DFT results

cubic Laves phase CaAl2; PBEsol; formation energy: -0.34 eV atom⁻¹; vs observed: formation enthalpy -100 kJ/mol, or -0.346 eV/atom
VPtTe4 (space group P2/m), -2.4% uniaxial strain along [100]; revPBE; net magnetic moment μ: 0.28 μB per atom
IrCo5 (space group Amm2, No. 38), (100) in-plane biaxial strain of +1%; SevenNet-l3i5 (machine-learned potential); energy relative to the unstrained structure: 2.781 meV per atom; average in-plane stress (tensile positive): 3.708 GPa
ScBiAl2O6 (space group R3), +1.6% uniaxial strain along [1-100]; PBE; energy relative to the unstrained structure: 1.988 meV per atom; uniaxial tensile stress (negative in compression): 3.894 GPa
TaVSe5 (space group I4mm, No. 107); PBE; net magnetic moment μ: 0.05 μB per atom
HfTa2Nb2C5 (space group R3m, No. 160); PBE; electronic DOS in a window of about ±0.2 eV centered on the Fermi energy: 0.294 states/eV per atom
cubic GeSe; PBE+SOC (remark: doubtful: the gap is so narrow that the bands may be crossed or inverted); calculated smallest direct gap: 0.054 eV; vs observed: GeSe (Pnma): smallest direct gap 1.15 eV (single crystal, room-temperature absorption)
SbB3N4 (space group Pm, No. 6), same cell size and shape as AlB3N4; rev-vdW-DF2; average nearest-neighbor distance ⟨dNN⟩: 1.507 Å; ⟨d⟩ from the Sb site to its 4 NNs: 2.062 Å
Y3Si6N11 (space group P4bm, No. 100), +2% axial strain along [001] at fixed cross-section; MACE-MPA-0+D3(BJ) (machine-learned potential); energy relative to the unstrained structure: 4.385 meV per atom; uniaxial tensile stress (negative in compression): 5.867 GPa
TiSiC2 (space group Cm, No. 8), (001) in-plane biaxial strain of -1.6%; PBE; maximum distance from C to its first-shell neighbors: 2.057 Å; relative change in the (001) interplanar spacing: 1.243 %
NaAgSe (space group P4/nmm, No. 129); PBEsol; lowest zone-centre optic mode frequency (negative when imaginary): 43.20 cm-1
NaLiZr4O8 (space group F-43m, No. 216); PBEsol; electronic DOS in a window of about ±0.4 eV centered on the Fermi energy: 0.261 states/eV per atom
Cr3NiPb4 (space group P-3m1, No. 164); r2SCAN; mean atomic volume: 22.4 Å3/atom
Eu2Co2In (space group P4/mbm, No. 127); PBE+U; net magnetic moment μ: 2.39 μB per atom
Ag5NiSn2 (space group Pm); LDA; electronic DOS in a window of about ±0.2 eV centered on the Fermi energy: 0.375 states/eV per atom
Nb3PtSi4 (space group Pm); MACE-MPA-0 (machine-learned potential); formation energy: -0.44 eV atom⁻¹
Al4C2Sn (space group R3m, No. 160); PET-MAD-S 1.6 (machine-learned potential); formation energy: 0.05 eV atom⁻¹
La2Mn2O7 (space group Cmc21, No. 36); PBE+U; largest atomic spin magnetic moment: 3.130 Bohr magnetons
wurtzite AlAs, (0001) in-plane biaxial strain of +1.5%; MACE-MPA-0+D3(BJ) (machine-learned potential); energy relative to the unstrained structure: 5.330 meV per atom; average in-plane stress (tensile positive): 2.447 GPa
Hf2TiGeO8 (space group P2), -1.5% uniaxial strain along [001]; PBEsol; energy relative to the unstrained structure: 1.024 meV per atom; uniaxial tensile stress (negative in compression): -1.627 GPa
TiNiGe (space group F-43m, No. 216), same cell size and shape as TiNiSn; TASK; net magnetic moment μ: 0.00 μB per atom
fluorite CaF2, (001) in-plane biaxial strain of -1%; PET-OMat-S (machine-learned potential); mean atomic volume: 13.8 Å3/atom; vs observed: unstrained CaF2 (Fm-3m): volume 13.59 Å³/atom (diffraction)
PbCdTe2 (space group I4/mcm, No. 140); PBE; mean atomic volume: 30.6 Å3/atom
ordered Sn0.5Ge2.5N4 (space group R-3m, No. 166), pressurized to 2 GPa; PBEsol; calculated band-gap energy: 1.68 eV